Simulation summary

- orthorhombic PtSi in Pnma: PBEsol energy of formation -0.7 eV/atom; vs experiment: formation enthalpy = -120 kJ/mol (298.15 K)
- Pd2Ni2Ir4Ge3Si5 in Pm: PBEsol energy of formation -0.6 eV/atom
- TiHf2N3 in Immm: r²SCAN (remark: doubtful: it includes the strain energy of another functional's geometry) energy of formation -2.0 eV/atom
- VTiTaHfSi8 in Cm: PBE (remark: doubtful: it includes the strain energy of another functional's geometry) energy of formation -0.4 eV/atom
- CdZnAg8Mg2Li4 in P2/m: PBE energy of formation -0.2 eV/atom
- Mn2BiSbSe4I2 in Cm: PBEsol energy of formation -0.4 eV/atom
- Ta2LuLaO8 in P2: PBEsol energy of formation -3.3 eV/atom
- Mo2WTa in Cmm2: r²SCAN energy of formation -0.1 eV/atom
- Nb2AsP in Imm2: WC (remark: doubtful: it includes the strain energy of another functional's geometry) energy of formation -0.9 eV/atom
- Cu3KS2 in C2/m: BLYP (remark: doubtful: it includes the strain energy of another functional's geometry) energy of formation -0.5 eV/atom
- SnGeO4 in Cmmm: MACE-MPA-0 (machine-learned potential) energy of formation -1.8 eV/atom
- TiZrO4 in P2/c: MACE-MPA-0 (machine-learned potential) energy of formation -3.3 eV/atom; vs experiment: TiZrO4 (Pbcn): formation enthalpy = -2024.1 kJ/mol (298 K)
- Na4SiGeS6 in Cm: PBEsol+D3(BJ) (remark: doubtful: it includes the strain energy of another functional's geometry) energy of formation -1.0 eV/atom
- NiCo2Si6 in I4/mmm: PBE energy of formation -0.5 eV/atom
- Ga2In6Te3Se5 in Pm: r2SCAN+D3(BJ) energy of formation -0.5 eV/atom
- Pt3TaS8, isolated sheet: PET-OMAD-S (machine-learned potential) energy of formation -0.5 eV/atom
- Ge2Sb2Se3S2 in Cm: MACE-MPA-0 (machine-learned potential) energy of formation -0.2 eV/atom
- SnGeSb4Se8 in C2/m: r2SCAN+rVV10 (remark: doubtful: it includes the strain energy of another functional's geometry) energy of formation -0.3 eV/atom
- Bi5SbTe3Se6, isolated sheet: PBEsol energy of formation -0.3 eV/atom
- Ga2InP3 in P3m1: r²SCAN (remark: doubtful: it includes the strain energy of another functional's geometry) energy of formation -0.4 eV/atom
- Ga4P2AsSb in R3m: MACE-MPA-0 (machine-learned potential) energy of formation -0.3 eV/atom
- AlMgScO4 in Imma: LDA energy of formation -3.5 eV/atom
- YB2C2 in P4/mbm: PBEsol energy of formation -0.5 eV/atom
- Ru2SrAs2 in I4/mmm: MACE-MPA-0 (machine-learned potential) energy of formation -0.7 eV/atom